Computed values

MACE-MPA-0 (machine-learned potential) gives In7NAs3Bi3 (space group R3m, rhombohedral) a volume per atom of 31.3 Å³ per atom.
r²SCAN gives Ga6BP6Sb (space group R3m, rhombohedral) a volume per atom of 20.1 Å³ per atom.
PBEsol gives W4ReMo3Sn4 (space group Amm2, orthorhombic) (biaxial ε∥ = +1.5%, (100) plane) a volume per atom of 18.6 Å³ per atom.
PBEsol gives La6ZrNbBi10 (space group P-31m, trigonal) a volume per atom of 29.0 Å³ per atom.
PET-MAD-S 1.6 (machine-learned potential) predicts that CsRb2Ag3As2 (space group R-3m) has a volume per atom of 30.9 Å³ per atom.
LDA gives CTe2 (space group P42/mnm) a volume per atom of 31.0 Å³ per atom.
r2SCAN+SOC gives Ti6IrBi (space group Pm-3, cubic) (pressure: 6 GPa) a volume per atom of 16.3 Å³ per atom.
PET-OMat-S (machine-learned potential) gives Ni4Sn (space group R-3m, rhombohedral) a volume per atom of 13.4 Å³ per atom.
MACE-MPA-0 (machine-learned potential) gives Fe2Co9Pd (space group P3m1) (+2% uniaxial strain along [0001]) a volume per atom of 11.8 Å³ per atom.
rev-vdW-DF2 predicts that iodine (space group I4/mmm, tetragonal) has a volume per atom of 37.9 Å³ per atom. As measured, I (Cmce) has a volume of 41.15 Å³/atom (100 K, diffraction).
AM05 gives Sr2TeSe2 (space group I4/mmm, tetragonal) (pressure: 2 GPa) a volume per atom of 28.7 Å³ per atom.
r2SCAN+rVV10 gives VCrP (space group P-31m, trigonal) a volume per atom of 14.0 Å³ per atom.
PBEsol predicts that FeCoNi2 (space group I4/mmm) (-1.2% biaxial strain in the (001) plane) has a volume per atom of 10.4 Å³ per atom.
PBEsol predicts that Sr2HgGe (space group P4/mmm, tetragonal) (P4/mmm atomic arrangement with 67% mixed pairs) has a volume per atom of 28.6 Å³ per atom.
r²SCAN predicts that Zr5Tl (space group Amm2, orthorhombic) has a volume per atom of 23.2 Å³ per atom.
r²SCAN predicts that Cu3Bi (space group P63/mmc) has a volume per atom of 16.0 Å³ per atom.
PBEsol gives L12 Pt3Ag (space group Pm-3m) (-0.5% uniaxial strain along [110]) a volume per atom of 15.3 Å³ per atom. As measured, unstrained Pt3Ag (Pm-3m) has a volume of 14.83 Å³/atom (diffraction).
PET-OMat-S (machine-learned potential) predicts that LuCu2Al3 (space group P6/mmm, hexagonal) has a volume per atom of 16.4 Å³ per atom.
r2SCAN+rVV10 gives TiMo2TaTe8 (space group Pmm2, orthorhombic) a volume per atom of 26.4 Å³ per atom.
PBEsol predicts that BaSnBi2 (space group Cmcm, orthorhombic) (biaxial ε∥ = +1%, (100) plane) has a volume per atom of 33.8 Å³ per atom.
PET-OMat-S (machine-learned potential) predicts that BaSrZnLaTe4 (space group P2/m, monoclinic) has a volume per atom of 36.0 Å³ per atom.
HSE06 predicts that Hf3Mo2C2N3 (space group R3m, rhombohedral) has a volume per atom of 11.4 Å³ per atom.
SCAN+rVV10 gives K2Ba2SbBi (space group P4mm, tetragonal) a volume per atom of 48.9 Å³ per atom.
HSE06 gives LiNbRhTl (space group F-43m) a volume per atom of 15.8 Å³ per atom.